SnHgNa2Se2S2 [C2] by r²SCAN → volume 29 Å³/atom
Al2Zn2CaBa [P-3m1] by PET-OMAD-S (machine-learned potential) → lowest optical phonon at the zone centre (negative if imaginary) 67.28 cm⁻¹
CoRuSc2 [P4/mmm] by r²SCAN → elastic constant C13 82.51 GPa, elastic constant C33 252.3 GPa, elastic constant C44 56.25 GPa, Poisson's ratio (Hill average) 0.291, longitudinal speed of sound in a polycrystal 5.888 km/s, transverse speed of sound in a polycrystal 3.195 km/s
CsAsS2 [R-3m] by r²SCAN → mean electron effective mass 0.23 m_e
La2Au [Fm-3m] by GGA-PBEsol → formation energy -0.3 eV/atom
CuScSe2 [P-421m] by r²SCAN+D3(BJ) → volume 20 Å³/atom
AgBS2 [I-42d] by HSE → calculated band gap 3.0 eV
Li2K2SSe [P4mm] by GGA-PBEsol → volume 22 Å³/atom
AlSCl [P3m1], +1.5% strain applied along the [1-100] axis by rVV10 → lowest optical phonon at the zone centre (negative if imaginary) 75.05 cm⁻¹
Al4ZnPdY2 [Amm2] by r²SCAN → electron-phonon coupling constant λ 0.304, electrons' mean free path at 300 K 7.567 nm
Au2Cs3Br [Immm], at a pressure of 3 GPa by r²SCAN → volume 39 Å³/atom
Si4C3Ge [I-42m], -0.5% strain applied along the [110] axis by r²SCAN → calculated smallest direct gap 0.372 eV
Ti4S3O3 [C2] by GGA-PBEsol → formation energy -2.1 eV/atom
Zn3Hg2Cd3S8 [P3m1], at a pressure of 4.5 GPa by PET-MAD-S 1.6+D3(BJ) (machine-learned potential) (remark: without LO-TO splitting) → highest zone-center phonon frequency 369 cm-1
InScN2 [P4mm] by SCAN → calculated band gap 0.8 eV
ZnCaSrTeO6 [Cm] by GGA-PBEsol (remark: without LO-TO splitting) → highest zone-center phonon frequency 700 cm-1
Y2Fe2Ga [Immm] by SevenNet-0 (machine-learned potential) (remark: doubtful: it relaxed to a cell whose proportions differ from the given one's by over 8%) → volume 19 Å³/atom
wolfram [Pm-3n], biaxial ε∥ = -2.4%, (110) plane by MACE-MPA-0 (machine-learned potential) → energy relative to the unstrained cell 22.43 meV/atom, mean in-plane stress, positive in tension -9.982 GPa
TaNb3B3C [Cm] by GGA-PBEsol → transverse speed of sound in a polycrystal 4.387 km/s, elastic Debye temperature 652.3 K
AGS [R-3m] by r²SCAN → lowest optical phonon at the zone centre (negative if imaginary) 54.56 cm⁻¹, mean electronic relative permittivity 7.360, long-wavelength refractive index (mean over directions) 2.713; vs experiment: AgGaS2 (I-42d): electronic permittivity = 5.7 (optical reflectivity); AgGaS2 (chalcopyrite, I-42d): refractive index = 2.4
Co4CuFeSc2C2 [I4/mmm] by HSE → volume 11 Å³/atom
GaZn2Ag [R3m], +1.12% [1-100]/[11-20] shear strain by GGA-PBEsol → lowest optical phonon at the zone centre (negative if imaginary) 55.42 cm⁻¹
Zn3HgTe4 [R3m] by PBE0-1/3 → calculated band gap 2.4 eV
Sn4Se2STe [Cmmm] by LDA → bulk modulus 58 GPa
Zn3CoTe4 [P-42m] by LDA → net magnetic moment 0.0 μB/atom
SnScIO6 [P312], biaxial ε∥ = +1.2%, (0001) plane by GGA-PBEsol → volume 14 Å³/atom
Ga2NAs [P3m1], biaxial ε∥ = -1%, (0001) plane by GGA-PBEsol → resistivity times mean free path, ρλ (along c) 73.96 10⁻¹⁶ Ω m², energy relative to the unstrained cell 2.113 meV/atom, mean in-plane stress, positive in tension -2.042 GPa
Zn3SeTe2 [I-4m2] by GGA-PBEsol → lattice constant a 4.202 Å, lattice constant c 17.70 Å, density 5.636 g/cm³, mean distance to the nearest neighbour 2.548 Å
lead dichloride [P21/m], biaxial ε∥ = +1.5%, (100) plane by HSE → calculated band gap 4.4 eV; vs experiment: unstrained PbCl2 (orthorhombic, Pnma): band gap = 4.86 eV (5 K, from n=1 and n=2 excitons, assumed hydrogenic, exciton series)
PdFe4Ta [F-43m] by MACE-MPA-0 (machine-learned potential) (remark: without LO-TO splitting) → highest zone-center phonon frequency 250 cm-1
AlCdSbS [R3m] by PET-OMAD-S (machine-learned potential) → volume 27 Å³/atom
ZrNaRbF6 [P312] by r²SCAN → static dielectric constant 5